Simulation summary

Measurements on BeO (P63mc) find a band gap of 10.6 eV (wurtzite). r2SCAN meta-GGA gives wurtzite beryllium oxide [#186] a computed band gap of 8.6 eV.
r2SCAN+D3(BJ) predicts that 2H-niobium diselenide (+3% isotropic strain within the (0001) plane) has a density of states within about 0.2 eV of the Fermi level of 1.019 states/eV per atom, an energy relative to the unstrained cell of 23.72 meV/atom and a mean in-plane stress, positive in tension of 5.288 GPa.